We ran LDA on intermetallic YPd4Ag (F-43m, #216) and found that its formation energy is -0.57 eV/atom.

We ran r2SCAN on B2NP (P-4m2, #115) and found that its a is 2.904 angstrom, its unit cell dimension c is 8.170 angstrom, its density ρ is 3.210 g cm⁻³ and its mean nearest-neighbour distance is 1.751 angstrom.

We ran PBEsol on AcLu3O6 (actinium lutetium oxide) (Cm, #8) and found that its compression modulus is 143 GPa.

When hcp Al (P63/mmc) (-0.8% uniaxial strain along [0001]) is calculated with LDA, the mean density of states in a window of roughly ±0.2 eV centred on EF is 0.406 states/eV per atom, the Fermi velocity averaged over the Fermi surface is 15.06 10⁵ m/s, the strain energy is 0.309 meV per atom and the uniaxial stress (tension positive) is -1.080 GPa.

When ZrC (zirconium carbide) (P6/mmm, #191) is calculated with SevenNet-0 (machine-learned potential), the softest optical mode frequency at q = 0 (negative if unstable) is -236.0 cm⁻¹.

When Cu2HfAs2 (copper hafnium arsenide) (P-3m1, #164) is calculated with PBEsol, the softest optical mode frequency at q = 0 (negative if unstable) is 84.90 cm⁻¹.

When 2H-AlCuO2 (P = 12 GPa) is calculated with PBEsol, the volume per atom is 9.3 A^3/atom. As measured, AlCuO2 (P63/mmc) at ambient pressure has a volume of 9.99 Å³/atom (diffraction).

When Cs2LiInCl6 (Fm-3m) (at 1 GPa) is calculated with PBEsol (remark: without LO-TO splitting), the ω_max(Γ) is 289 cm⁻¹. Measurements on Cs2LiInCl6 (R-3m) at ambient pressure find a highest zone-centre phonon of 321 cm⁻¹ (powder, Raman).